DFT results

With rev-vdW-DF2, we obtain for the Ta-Mo-Co compound Ta2MoCo in Fm-3m, cubic a calculated E_g of 0.00 eV.
With HSE06@PBE, we obtain for the (10-10) surface of CsRbCl2 in P-3m1 (4.0 Å film) a calculated E_g of 5.69 eV.
With HSE03, we obtain for Pb3STe2(10-10) surface in P-3m1, trigonal (7.8 Å film) a calculated E_g of 0.89 eV.
With PBEsol, we obtain for a (11-20) slab of indium gold copper antimonide InAuCuSb in P3m1, trigonal (8.6 Å film) a calculated E_g of 0.00 eV.
Calculations on an atomically thin sheet of SnGeH with PBE (remark: doubtful: the gap is so narrow that the bands may be crossed or inverted) yield a calculated E_g of 0.05 eV.
Calculations on BiSb3PO4Cl in Cm, monoclinic with PBE yield a calculated E_g of 0.57 eV.
Calculations on L10 iron palladium(110) surface (9.4 Å film) with r2SCAN yield a calculated E_g of 0.00 eV.
Calculations on a (11-20) slab of Co-Cu compound CoCu2 in P-3m1, trigonal (5.0 Å film) with PBEsol yield a calculated E_g of 0.00 eV.
Calculations on ordered Mg0.5Zn0.5O in R-3m, rhombohedral with PBEsol yield a calculated E_g of 2.60 eV. Measurements on Mg0.5Zn0.5O (alloy) find a band gap of 4.5 eV (film, metastable solid solution).
With LDA, we obtain for the (111) surface of diamond-cubic Ge in Fd-3m (16.4 Å film, hydrogen-capped) a calculated E_g of 0.47 eV.
With r2SCAN+D3(BJ), we obtain for GaAl3SbAs3 in Amm2 a calculated E_g of 0.53 eV.
With HSE06@PBE, we obtain for Li2TaNbO6 in R3 a calculated E_g of 5.44 eV.
Calculations on ordered Ge0.5Si0.5O2(110) surface in C2221, orthorhombic (15.2 Å film) with HSE06@PBE yield a calculated E_g of 6.00 eV.
With HSE06, we obtain for the calcium cadmium phosphide CaCd2P2 in P-3m1, trigonal a calculated E_g of 1.64 eV. Experimentally, CaCd2P2 (P-3m1) has a band gap of 1.58 eV (powder, photoluminescence).
Calculations on a (001) slab of tantalum titanium carbide Ta2TiC3 in Immm, orthorhombic (4.7 Å film) with PBE yield a calculated E_g of 0.00 eV.
With PBE, we obtain for a (11-20)-oriented film of sodium chromium selenide NaCrSe2 (about 8 Å thick (on the ordered crystal's own axes), with Hg for the outermost Na) a calculated E_g of 0.17 eV.
Calculations on strontium hydride bromide(100) surface in P4/nmm, tetragonal (6.3 Å film) with HSE06@PBE yield a calculated E_g of 4.74 eV.
Calculations on TaNb2N3 in R32 with HSEsol (remark: doubtful: the step to a band edge, which was taken from another method's bands, may not hold here) yield a calculated E_g of 0.00 eV.
With HSE06@PBE, we obtain for ordered GaP0.5As0.5 in Pmn21, orthorhombic a calculated E_g of 1.69 eV. In experiments on GaP0.5As0.5 (alloy, F-43m), the band gap is 2.05 eV.
Calculations on the magnesium iron fluoride MgFeF4 in Cmmm, orthorhombic with PBEsol yield a calculated E_g of 0.00 eV.
Calculations on D022 niobium trialuminide(100) surface in I4/mmm, tetragonal (7.6 Å film) with PBEsol yield a calculated E_g of 0.00 eV. When bulk NbAl3 (phase not stated) is measured, the band gap is 0 eV (metallic, no gap).
With PBE, we obtain for Heusler MnCo2Si(110) surface in Fm-3m, cubic (3.9 Å film) a calculated E_g of 0.00 eV. When bulk MnCo2Si (full-Heusler, Fm-3m) is measured, the band gap is 0 eV (metallic, no gap).
With HSE06@PBE, we obtain for SnGe2O6(001) surface in C2/c, monoclinic (5.3 Å film) a calculated E_g of 2.79 eV.
Calculations on ordered AgI0.5Br0.5(100) surface in P4/nmm, tetragonal (8.6 Å film) with PBEsol+D3(BJ) yield a calculated E_g of 1.38 eV.